First-principles data

Crystal  Symmetry  System  Method  Remark  Result  experiment
Ba4SeTe3  Pmmm  -  DFT (r2SCAN)  -  a-axis length 4.912 Å; unit-cell parameter b 6.975 Å; lattice constant c 9.858 Å; mass per unit volume 4.970 g/cm3; avg. NN distance r_NN 3.443 Å; minimum distance from Ba to its nearest neighbors 3.391 Å  -
tetragonal CaCsP  P4/nmm  -1% biaxial strain in the (001) plane  optB88-vdW  -  mean atomic volume 33.9 Å³/atom  -
monoclinic S3Sc2  C2/m  -1.5% uniaxial strain along [010]  r2SCAN+D3(BJ)-ATM  -  theoretical energy band gap 1.41 eV  unstrained S3Sc2 (Fddd): band gap 2.78 eV
monoclinic BrCl2HRb4  P2/m  +1% uniaxial strain along [100]  hybrid DFT (HSE06)  -  theoretical energy band gap 4.42 eV  -
monoclinic GeO7Sc2Ti  Cm  -  DFT (LDA)  -  E_form -3.27 eV/atom  -
tetragonal Cs2Mg2PSb  P4mm  -  TPSS  -  electron band mass 0.35 m_0  -
trigonal C3NbTi5  P31m  -  hybrid DFT (HSE06)  -  mean atomic volume 13.2 Å³/atom  -
trigonal Al6AsP2Sb3  P3m1  +3% biaxial strain in the (11-20) plane, other dimensions held  DFT-PBEsol  without LO-TO splitting  highest Γ-point phonon frequency 392 cm⁻¹  -
monoclinic Ge2Pt2STe  P21  at 20 GPa  PET-OMAD-S (machine-learned potential)  -  lowest ω_opt(Γ) (< 0 if imaginary) 85.47 cm⁻¹  -
monoclinic CoIr3Ni  Cm  -  DFT (r2SCAN)  -  theoretical energy band gap 0.00 eV  -
orthorhombic AuSi  Pnma  on the lattice of AuAl  hybrid DFT (HSE06)  without LO-TO splitting  highest Γ-point phonon frequency 300 cm⁻¹  -
BaAsH  P21/m  -  PBEsol+SOC  -  theoretical lowest direct bandgap 0.344 eV  -
triclinic Cl3Ga  P-1  at 3 GPa  rVV10  -  mean atomic volume 22.8 Å³/atom  Cl3Ga (C2/m) at ambient pressure: volume 29.31 Å³/atom (diffraction)
monoclinic Hg2Na2SeTe  C2/m  -  optPBE-vdW  -  mean atomic volume 32.0 Å³/atom  -
LaBr2Cl  Cmcm  -  hybrid DFT (HSE06)  -  E_form -2.40 eV/atom  -
orthorhombic Al5N2Sb3  Imm2  -  hybrid DFT (HSE06)  doubtful: it includes the strain energy of another functional's geometry  E_form -0.38 eV/atom  -
trigonal ordered Sn0.25Ge1.75C  P3m1  +1% uniaxial strain along [11-20], other dimensions held  AM05  -  electronic density of states near the Fermi level (within about 0.4 eV) 0.144 states/eV per atom  -
monoclinic CrIr2  C2/m  -  DFT (r2SCAN)  -  v_L (polycrystal) 5.322 km/s; polycrystalline transverse sound velocity 3.102 km/s; θ_D from the mean sound velocity 427.9 K  -
rhombohedral C3InLuN6  R3c  -  r2SCAN-L  -  electron band mass 0.94 m_0  -
rhombohedral S2Sn  R-3m  -  PET-OMAD-S+D3(BJ) (machine-learned potential)  -  mean atomic volume 21.1 Å³/atom  -
trigonal Sc2Te  P-3m1  -  DFT (r2SCAN)  -  mass per unit volume 4.535 g/cm3; avg. NN distance r_NN 2.907 Å; a-axis length 3.814 Å; lattice constant c 6.322 Å; mean Te-site bond distance (CN = 6) 2.907 Å  -
orthorhombic Al3GaY2Zn4  C222  -  DFT (r2SCAN)  -  E_form -0.48 eV/atom  -
CdI2-type HfS2  -  at 1 GPa  GW (G₀W₀@r2SCAN)  -  theoretical lowest direct bandgap 2.999 eV  -
rutile O2Ru  -  +2% biaxial strain in the (110) plane  GFN1-xTB (tight binding)  -  mean atomic volume 10.8 Å³/atom  unstrained O2Ru (P42/mnm): volume 10.46 Å³/atom (diffraction)
MgZrZn  P4/nmm  -  hybrid DFT (HSE06)  -  lowest ω_opt(Γ) (< 0 if imaginary) 82.85 cm⁻¹  -
Ta3AuZn2  P4/mmm  -  DFT (r2SCAN)  -  electronic density of states near the Fermi level (within about 0.2 eV) 0.452 states/eV per atom  -
trigonal AlGaIn2N4  P3m1  -  DFT (r2SCAN)  -  E_form -0.51 eV/atom  -
Ba2SrZn  P4/mmm  -  WC  -  electronic density of states near the Fermi level (within about 0.2 eV) 1.157 states/eV per atom; Fermi velocity averaged over the Fermi surface 2.906 10⁵ m/s  -
rhombohedral InNi2Y  R-3m  -  BLYP  -  electronic density of states near the Fermi level (within about 0.2 eV) 0.653 states/eV per atom; Fermi velocity averaged over the Fermi surface 4.804 10⁵ m/s  -
rhombohedral MoS4Ti  R3m  on the lattice of ZrMoS4  MS0  -  theoretical energy band gap 0.00 eV  -
tetragonal FeMn3Ni2  P4/mmm  +3% biaxial strain in the (110) plane  MEAM (force field)  without LO-TO splitting  highest Γ-point phonon frequency 310 cm⁻¹  -
orthorhombic BGa3P3Sb  Amm2  -  hybrid DFT (HSE06)  -  E_form -0.05 eV/atom  -